Within HSE06, MgMnSi (P4/nmm) is found to have a total magnetic moment per atom of 1.08 μB/atom.

Pb₂S₄SnZn (No. 6) was studied in TASK, where its absorption edge at α = 10 μm⁻¹ equals 3.199 eV, its optical reflectance for 589 nm light equals 19.55 %, its refractive index at 589 nm equals 2.586, its 589 nm extinction coefficient equals 0.000, its refractive index at 193 nm equals 1.902 and its 193 nm extinction coefficient equals 2.080.

Al₃GaO₄ (No. 5) ((001) plane strained biaxially by +2%) was studied in PET-OMat-S (machine-learned potential), where its average volume per atom equals 13.7 Å^3/atom.

Within PBEsol, IrPd₃Y₂ (No. 166) (at a pressure of 8 GPa) is found to have a D(E) averaged from about 0.2 eV below to about 0.2 eV above EF of 0.732 states/eV per atom.

Within PBEsol, Au₃Cu₄Rh (No. 139) is found to have a K0 of 184 GPa.

Within TASK, Al2SeSCl2 (Pm) (+1.2% uniaxial strain along [010]) is found to have a median optical excitation energy of 9.654 eV.

La₂LiMgRu₂Si₄ (No. 21) ((001) plane strained biaxially by +1.5%) was studied in vdW-DF2, where its D(E) averaged from about 0.2 eV below to about 0.2 eV above EF equals 0.863 states/eV per atom, its strain-induced change in total energy equals 3.555 meV/atom and its average in-plane stress (σxx + σyy)/2 (tensile > 0) equals 1.905 GPa.

As measured, Sb2Te3 (R-3m) has a bulk modulus of 44.8 GPa (single crystal). Within PET-OMAD-S (machine-learned potential), Sb₂Te₃ (No. 167) (remark: doubtful: the cell is unstable against strain in DFT) is found to have a K0 of 37 GPa.

Within vdW-DF3-opt2, GaHf₄O₈ (No. 216) ((001) plane strained biaxially by -1.5%) is found to have a D(E) averaged from about 0.4 eV below to about 0.4 eV above EF of 0.224 states/eV per atom.

Fe₅Ga (No. 123) (in the Fe₅Si lattice) was studied in PET-OMat-S (machine-learned potential), where its elastic modulus C44 equals 121.8 GPa and its Poisson's ratio (Voigt–Reuss–Hill average) equals 0.264.

MnTe₃ (No. 11) was studied in rev-vdW-DF2, where its theoretical energy band gap equals 0.00 eV.

Na₄O₅W (No. 79) was studied in HSE06, where its theoretical lowest direct bandgap equals 5.273 eV, its polycrystalline shear modulus in the Voigt-Reuss-Hill approximation equals 25.98 GPa, its isotropic Young's modulus in the Voigt–Reuss–Hill (VRH) scheme equals 65.05 GPa, its elastic modulus C11 equals 84.27 GPa, its elastic modulus C12 equals 29.50 GPa and its elastic modulus C13 equals 38.90 GPa.

Co₃Ni₂Pt (No. 10) (+2.25% [010] uniaxial strain) was studied in PBEsol, where its theoretical energy band gap equals 0.00 eV.

Within mBEEF, Os₂PuSi₂ (No. 139) is found to have a total magnetic moment per atom of 1.04 μB/atom.

Experiment gives FeGeSc (P-62m) an ordered moment of 0.53 μB (for Fe, at 4 K, by neutron diffraction, on a single crystal). FeGeSc (No. 139) (ferromagnetic (001) planes stacked antiferromagnetically) was studied in PBEsol+SOC, where its D(E) averaged from about 0.4 eV below to about 0.4 eV above EF equals 0.638 states/eV per atom, its maximum site-projected spin moment equals 0.491 μ_B, its magnitude of the largest atomic orbital magnetic moment equals 0.022 μ_B and its energy relative to the ferromagnetically initialized state equals 5.84 meV per Fe atom.

Within LAK, InLiO₆Pb₂ (No. 162) is found to have a theoretical lowest direct bandgap of 0.386 eV.